HSE03+SOC run on ZrTaSi (P4/nmm), neutral vacancy on the zirconium sublattice, 24-atom host supercell finished: near-Fermi-level density of states (DOS, window half-width ≈ 0.4 eV) = 0.488 states/eV per atom
DFT-PBEsol run on Cs2SiH6 (Fm-3m), (110)-oriented surface, film thickness 11.8 Å finished: VBM depth below vacuum = 4.35 eV
DFT-PBEsol run on NbIr2Cu, (100)-cut slab, ~8 Å thick ({110} of the parent tetragonal lattice), outermost Cu replaced by Zn finished: average nearest-neighbor distance = 2.641 angstrom, thickness d from the bottommost to the topmost atom = 6.454 angstrom, distance from a substituent to the closest unsubstituted atom of the slab = 2.703 angstrom
DFT-r2SCAN run on Ga2Al3PAs4 (R3m), (11-20) surface, 4.0 Å film finished: conduction band minimum below the vacuum level = 3.61 eV
MACE-MPA-0 (machine-learned potential) run on MgCdSc3Ag (I4/mmm) finished: G_H = 30.60 GPa, Hill-averaged Young's modulus = 78.33 GPa, maximum zone-centre phonon frequency ω_max of the modelled cell = 229.3 cm^-1, mixing energy relative to Mg2Sc3Ag and Cd2Sc3Ag in the P4/mmm structure = -4.496 meV per atom, Hill-averaged Poisson ratio = 0.280, v_L (polycrystal) = 4.557 km s⁻¹
DFT-HSE06 run on Ti4Nb4Zn (I4/mmm), (100) surface, 9.4 Å film finished: E_vac − E_F = 3.56 eV
DFT-PBEsol run on BaNi2Cu3 (Cmcm), neutral vacancy on the barium sublattice, 24-atom cell, μ_i = μ_i(pure element) finished: ΔE_f = 2.81 eV
DFT-HSE06 run on Au7Bi (Fm-3m), substitutional tin on the bismuth site, 1/4 substitution (remark: doubtful) finished: energy of substitution = -0.70 eV
DFT-PBEsol run on MgFe4Rh5 (P4/mmm), (110)-oriented surface, film thickness 6.3 Å finished: magnetization M = 1.69 μB/atom
DFT-PBEsol run on ordered Zr0.2Ti0.8 (I4/m), (110)-oriented surface, film thickness 13.9 Å finished: E_vac − E_F = 3.42 eV
PET-MAD-S 1.6 (machine-learned potential) run on HfPdCu (I4mm), (110)-oriented surface, film thickness 9.5 Å finished: γ_surf = 1.68 J/m2
DFT-r2SCAN run on chromium aluminum carbide (R3m) finished: near-Fermi-level density of states (DOS, window half-width ≈ 0.2 eV) = 0.756 states/eV per atom, average electron speed at the Fermi level = 2.753 10⁵ m/s
HISS run on AcOH (R-3m) finished: calculated largest energy gap near the Fermi level = 4.868 eV, calculated occupied-unoccupied gap = 4.868 eV
r2SCAN+D3(BJ)-ATM run on cubic scandium oxide (Ia-3), substitutional silicon on the oxygen site, 1/24 substitution finished: energy of substitution = 9.74 eV
SevenNet-0 (machine-learned potential) run on PdCuAl2 (P4/mmm), neutral vacancy on the copper sublattice, 32-atom cell, μ_i = μ_i(pure element) (remark: doubtful: it relaxed to a cell whose proportions differ from the given one's by over 8%) finished: ΔE_f = 0.29 eV
DFT-r2SCAN run on ZrPdSb (Pnma) finished: unit-cell edge length a = 6.844 angstrom, cell length b = 4.333 angstrom, length of lattice vector c = 7.977 angstrom, ρ = 8.968 g/cm3, average nearest-neighbor distance = 2.744 angstrom, smallest interatomic separation = 2.640 angstrom [observed: a = 6.814, b = 4.289, c = 7.87 Å (diffraction, on the paper's own axes)]
PET-OMat-S+D3(BJ) (machine-learned potential) run on ScSb3Se4TeS (Pm) finished: bulk modulus K = 34 GPa
DFT-HSE06 run on ordered Mg0.6Hg0.4Se (I-4m2), substitutional phosphorus on the selenium site (next to 4 Hg), 1/25 substitution (remark: doubtful: a missing or small moment may come from starting with too little spin, or none) finished: calculated largest energy gap near the Fermi level = 1.333 eV, calculated occupied-unoccupied gap = 0.000 eV
DFT-r2SCAN run on SnGe2Si4 (R3m), neutral Si vacancy (site 2 of 8), 42-atom cell finished: average outward movement of the atoms coordinating the defect site = -0.363 angstrom, maximum displacement of a host atom from its unrelaxed position = 0.463 angstrom
DFT-r2SCAN run on SrIrGaO6 (P312), (11-20)-oriented surface, film thickness 5.1 Å finished: VBM depth below vacuum = 6.29 eV
DFT-r2SCAN run on Mn5ZnGa4 (P4/mmm), (110) surface, 7.6 Å film finished: near-Fermi-level density of states (DOS, window half-width ≈ 0.2 eV) = 0.538 states/eV per atom, spin polarization near the Fermi level = -38.82 %, largest local magnetic moment (spin contribution) = 4.123 μB
GAM run on InGa5P4As2 (Cm), neutral Ga vacancy (site 3 of 5), 36-atom cell finished: total spin magnetic moment of the cell = 1.068 μB, largest local magnetic moment (spin contribution) = 0.191 μB
BLYP run on Hf3V2Ge3 (P6_3/mcm), substitutional molybdenum on the hafnium site, 1/12 substitution finished: near-Fermi-level density of states (DOS, window half-width ≈ 0.4 eV) = 0.658 states/eV per atom
DFT-PBEsol run on CuZnGaSe3 (Cm), (010) surface, 7.9 Å film finished: conduction band minimum below the vacuum level = 3.90 eV
r2SCAN+D3(BJ) run on US2Cl2 (R-3m) finished: ρ = 4.502 g/cm3, average nearest-neighbor distance = 2.518 angstrom, ⟨d_NN⟩ for S = 2.273 angstrom
DFT-r2SCAN run on Nb2MoRu (Fm-3m), neutral nitrogen interstitial, 32-atom host supercell finished: maximum displacement of a host atom from its unrelaxed position = 0.357 angstrom
DFT-HSE06 run on MgZr4Cu (P4/mmm) finished: near-Fermi-level density of states (DOS, window half-width ≈ 0.4 eV) = 0.631 states/eV per atom
DFT-r2SCAN run on IrSbP (P2_1/c) finished: volume per atom = 18.7 A^3/atom
vdW-DF3-opt1 run on zirconium tritelluride (P2_1/m), substitutional iodine on the tellurium site (site 1 of 3), 1/24 substitution finished: near-Fermi-level density of states (DOS, window half-width ≈ 0.4 eV) = 0.321 states/eV per atom
DFT-PBEsol run on B2 RhGa, (110)-oriented surface, film thickness 10.6 Å finished: γ_surf = 1.44 J/m2
HISS run on IrPt8 (I4/mmm), (110)-oriented surface, film thickness 11.7 Å finished: E_vac − E_F = 5.83 eV
HSE06+D3 run on HfZrTiS3Se3 (Cm) finished: ρ = 5.179 g/cm3, average nearest-neighbor distance = 2.517 angstrom, unit-cell edge length a = 18.80 angstrom, cell length b = 3.624 angstrom, length of lattice vector c = 6.122 angstrom, ∠(a, c) of the conventional cell = 90.13 °